{"compound": "IrNiSi (iridium nickel silicide)", "space_group": "Pnma", "method": "DFT-PBE", "largest local magnetic moment (spin contribution) [Bohr magnetons]": 0.000}
{"compound": "W₂Ti₂CN", "space_group": "I-4m2", "method": "DFT-PBE", "remark": "doubtful: it includes the strain energy of another functional's geometry", "E_form [eV atom⁻¹]": -0.53}
{"compound": "SrFCl", "space_group": "P4/nmm", "system": "on the lattice of BaFCl", "method": "DFT-PBE", "remark": "doubtful", "hole conductivity effective mass (directional harmonic mean) [m0]": 2.444}
{"compound": "Lu₂Si₂O₇", "space_group": "Fd-3m", "system": "on the lattice of Lu2Ti2O7", "method": "rSCAN", "calculated band gap [eV]": 4.27, "experiment": "unstrained Lu2Si2O7 (C2/m): optical gap = 7.15 eV (10 K, exciton peak in synchrotron VUV luminescence excitation)"}
{"compound": "Ag2AlGaSe4", "space_group": "I-4", "method": "WC", "hole conductivity effective mass (directional harmonic mean) [m0]": 0.237}
{"compound": "ZnMgGe₂O₆", "space_group": "R3", "system": "+1.2% uniaxial strain along [11-20]", "method": "DFT-PBEsol", "me* [m0]": 0.27}
{"compound": "Al2WMo", "space_group": "C2/m", "system": "+2% biaxial strain in the (001) plane, other dimensions held", "method": "rev-vdW-DF2", "electronic density of states near the Fermi level (within about 0.2 eV) [states/eV per atom]": 0.529, "mean Fermi speed [10⁵ m/s]": 6.244}
{"compound": "Ge5Si3", "space_group": "P3m1", "system": "at 0.5 GPa", "method": "GFN1-xTB (tight binding)", "calculated band gap [eV]": 0.19}
{"compound": "La₂Au₄AgSn intermetallic", "space_group": "R-3m", "method": "DFT-PBE", "calculated density [g cm⁻³]": 11.41, "mean distance to the closest neighbouring atom [Å]": 3.088, "cell parameter a [Å]": 5.099, "cell parameter along the c axis [Å]": 25.06, "mean bond length between the Sn site and its 14 nearest neighbours [Å]": 3.347}
{"compound": "BiGaO₃ (bismuth gallium oxide)", "space_group": "P6₃/mmc", "method": "RPBE", "remark": "doubtful: it includes the strain energy of another functional's geometry", "E_form [eV atom⁻¹]": -1.21}
{"compound": "KAgO (potassium silver oxide)", "space_group": "I4/mmm", "method": "PET-OMAD-S (machine-learned potential)", "volume per atom [Å³ per atom]": 21.6, "experiment": "volume = 22.40 Å³/atom (diffraction)"}
{"compound": "LuInN₂ (lutetium indium nitride)", "space_group": "P4/mmm", "method": "MACE-MPA-0 (machine-learned potential)", "E_form [eV atom⁻¹]": -0.84}
{"compound": "10H-SiC", "space_group": "P3m1", "system": "at 10 GPa", "method": "PET-MAD-S 1.6 (machine-learned potential)", "volume per atom [Å³ per atom]": 9.9, "experiment": "SiC (P3m1) at ambient pressure: volume = 10.34 Å³/atom (diffraction)"}
{"compound": "h-BN", "system": "-2.4% biaxial strain in the (0001) plane", "method": "non-SCC DFTB+LJ (tight binding)", "calculated direct gap Eg,dir [eV]": 3.458, "experiment": "BN (hexagonal (h-BN), P63/mmc): smallest direct gap = 6.4 eV (film, 300 K, photocurrent spectroscopy)"}
{"compound": "Cu3AsS4", "space_group": "Pmn21", "system": "+0.75% biaxial strain in the (001) plane", "method": "PET-MAD-S 1.6 (machine-learned potential)", "elastic strain energy [meV/atom]": 1.022, "mean biaxial stress (tension positive) [GPa]": 1.190}
{"compound": "WGeSi", "space_group": "I4mm", "method": "DFT-r2SCAN", "E_form [eV atom⁻¹]": -0.06}
{"compound": "RuPtS₄ (ruthenium platinum sulfide)", "space_group": "Cmmm", "system": "on the lattice of RuSnS4", "method": "DFT-PBEsol", "mean distance to the closest neighbouring atom [Å]": 2.412, "mean bond length between the Pt site and its 6 nearest neighbours [Å]": 2.460}
{"compound": "Mg₂SnZnO₄ (magnesium tin zinc oxide)", "space_group": "I4mm", "system": "at 6 GPa", "method": "DFT-PBEsol", "volume per atom [Å³ per atom]": 11.0}
{"compound": "PdTaNbSe6", "space_group": "Cm", "system": "-1.5% biaxial strain in the (001) plane", "method": "rVV10", "electronic density of states near the Fermi level (within about 0.2 eV) [states/eV per atom]": 0.177, "elastic strain energy [meV/atom]": 3.378, "mean biaxial stress (tension positive) [GPa]": -1.591}
{"compound": "InAlSb₂ (indium aluminum antimonide)", "space_group": "P3m1", "method": "MACE-MPA-0 (machine-learned potential)", "C44 [GPa]": 18.31, "νH": 0.301, "Vickers hardness predicted by an empirical model [GPa]": 3.051, "vL (polycrystal) [km/s]": 3.821, "transverse acoustic velocity vT in polycrystalline form [km/s]": 2.040, "Debye temperature ΘD from the average sound velocity [K]": 211.6}
{"compound": "Hf2Sn3O10", "space_group": "Cmmm", "method": "DFT-PBE", "volume per atom [Å³ per atom]": 12.7}
{"compound": "GeSiC₂", "space_group": "P3m1", "system": "+1% biaxial strain in the (0001) plane", "method": "DFT-PBE", "elastic strain energy [meV/atom]": 3.505, "mean biaxial stress (tension positive) [GPa]": 4.953}
{"compound": "BaFe₂P₃ (barium iron phosphide)", "space_group": "P-1", "method": "DFT-PBE", "largest local magnetic moment (spin contribution) [Bohr magnetons]": 2.010}
{"compound": "GaRbSiO₄", "space_group": "P6₃", "system": "on the lattice of RbAlSiO4", "method": "DFT (LDA)", "remark": "doubtful", "hole conductivity effective mass (directional harmonic mean) [m0]": 2.569}
{"compound": "NaCoF4", "space_group": "Cmmm", "system": "-1.5% biaxial strain in the (001) plane", "method": "HSEsol", "largest local magnetic moment (spin contribution) [Bohr magnetons]": 3.287}
{"compound": "Ti₂HfMoC₄ (titanium hafnium molybdenum carbide)", "space_group": "C2/m", "system": "-1.2% uniaxial strain along [010]", "method": "rSCAN", "electronic density of states near the Fermi level (within about 0.2 eV) [states/eV per atom]": 0.322}
{"compound": "LuGa₂AlO₆ (lutetium gallium aluminum oxide)", "space_group": "Cm", "method": "DFT-PBE", "calculated density [g cm⁻³]": 6.158, "mean distance to the closest neighbouring atom [Å]": 1.875, "b [Å]": 3.168, "cell parameter along the c axis [Å]": 5.974, "cell angle beta (conventional cell) [degrees]": 102.7, "mean bond length between the Lu site and its 6 nearest neighbours [Å]": 2.190}
{"compound": "ScInO₃ (scandium indium oxide)", "space_group": "R3c", "system": "+2% biaxial strain in the (0001) plane, other dimensions held", "method": "PET-OMAD-S (machine-learned potential)", "elastic strain energy [meV/atom]": 12.34, "mean biaxial stress (tension positive) [GPa]": 7.845}
{"compound": "BiSbCl₃I₃", "space_group": "P3", "method": "PBE+D3(BJ)", "volume per atom [Å³ per atom]": 36.0}
{"compound": "NbZr₃O₈ (niobium zirconium oxide)", "space_group": "P-4m2", "system": "at 3 GPa", "method": "DFT-PBEsol", "volume per atom [Å³ per atom]": 10.7}
{"compound": "Co₄PtGe (cobalt platinum germanide)", "space_group": "P-6m2", "system": "on the lattice of Co4NiGe", "method": "DFT (LDA)", "electronic density of states near the Fermi level (within about 0.2 eV) [states/eV per atom]": 1.271, "degree of spin polarisation around EF [%]": -40.83, "largest local magnetic moment (spin contribution) [Bohr magnetons]": 1.271}
{"compound": "PbGeSi₁₀", "space_group": "Cm", "method": "DFT-PBE", "E_form [eV atom⁻¹]": 0.12}